HfPtSe4 (space group C2/m), -2.4% biaxial strain in the (100) plane, other dimensions held; rev-vdW-DF2; electronic DOS in a window of about ±0.2 eV centered on the Fermi energy: 0.184 states/eV per atom; ΔE vs. the undeformed cell: 10.92 meV per atom; direction-averaged in-plane stress σip (positive for tension): -3.078 GPa
Fe2B (space group I4/mcm); DFT (PBE); electronic DOS in a window of about ±0.2 eV centered on the Fermi energy: 0.663 states/eV per atom; spin polarization near EF: -23.82 %; largest local magnetic moment (spin contribution): 2.143 μB; vs measured: ordered moment = 1.9 μB (tetragonal CuAl2-type, for Fe)
ScTe (space group P63/mmc), [11-20] axis strained uniaxially by +3%; DFT (PBEsol); electronic DOS in a window of about ±0.2 eV centered on the Fermi energy: 0.516 states/eV per atom; ΔE vs. the undeformed cell: 3.678 meV per atom; tension-positive uniaxial stress: 1.690 GPa
LiCuInS3 (space group Imm2), at 6 GPa; DFT (PBEsol); electronic DOS in a window of about ±0.2 eV centered on the Fermi energy: 0.326 states/eV per atom
Ti3NbSi2Ge2 (space group Pmmm), at 16 GPa; optB88-vdW; electronic DOS in a window of about ±0.2 eV centered on the Fermi energy: 0.585 states/eV per atom
CoPtCu (space group P3m1); PW91; electronic DOS in a window of about ±0.2 eV centered on the Fermi energy: 0.910 states/eV per atom; average vF: 3.737 10⁵ m/s; spin polarization near EF: -63.16 %; largest local magnetic moment (spin contribution): 1.770 μB
Al2NP (space group P3m1); PBE+D4; electronic DOS in a window of about ±0.2 eV centered on the Fermi energy: 0.257 states/eV per atom
PtSi (space group F-43m); DFT (PBEsol); electronic DOS in a window of about ±0.2 eV centered on the Fermi energy: 0.403 states/eV per atom; average vF: 9.570 10⁵ m/s; relative total energy (Pnma phase taken as zero): 377.3 meV per atom
ThPtPb (space group P-62m); AM05; electronic DOS in a window of about ±0.2 eV centered on the Fermi energy: 0.670 states/eV per atom
Si3Ge2Sn (space group P3m1), ε = +2% along [1-100], all other strain components zero; DFT (PBE); electronic DOS in a window of about ±0.2 eV centered on the Fermi energy: 0.058 states/eV per atom; ΔE vs. the undeformed cell: 3.390 meV per atom; tension-positive uniaxial stress: 2.403 GPa
GeTiCSn (space group P3m1); PBEsol+SOC; electronic DOS in a window of about ±0.2 eV centered on the Fermi energy: 0.686 states/eV per atom; average vF: 2.714 10⁵ m/s
TiVO4 (space group Cmmm), (100)-plane biaxial strain: -0.75%; DFT (PBE); electronic DOS in a window of about ±0.2 eV centered on the Fermi energy: 0.472 states/eV per atom; spin polarization near EF: 99.37 %; largest local magnetic moment (spin contribution): 0.948 μB; ΔE vs. the undeformed cell: 2.252 meV per atom; direction-averaged in-plane stress σip (positive for tension): -4.324 GPa